Calculated properties

Rh by PBE+D3 -> bulk modulus 283 GPa [experiment: bulk modulus = 270.4 GPa (measurement temperature between 1 and 300 K)]
HoMnO3 in P63cm by SCAN -> bulk modulus 176 GPa
Ca4Al6WO16 in I-43m by vdW-DF2 -> bulk modulus 81 GPa [experiment: Ca4Al6WO16 (sodalite type): bulk modulus = 59 GPa]
rock-salt LaS in Fm-3m by r2SCAN+rVV10 -> bulk modulus 88 GPa [experiment: bulk modulus = 89 GPa]
infinite-layer LaNiO2 by BEEF-vdW -> bulk modulus 139 GPa
tongbaite (Cr3C2) by BLYP -> bulk modulus 284 GPa [experiment: bulk modulus = 292 GPa (powder, synchrotron XRD in a diamond anvil cell to 44.5 GPa)]
rutile NiF2 in P42/mnm by HSE06+D3 (remark: D3 may have made this false) -> bulk modulus 124 GPa [experiment: bulk modulus = 119.7 GPa (single crystal, Voigt-Reuss-Hill average of measured single-crystal constants)]
TbB4 in P4/mbm by r2SCAN+D3 -> bulk modulus 190 GPa [experiment: bulk modulus = 176.1 GPa (powder, 295 K, diamond-cell XRD to 10 GPa)]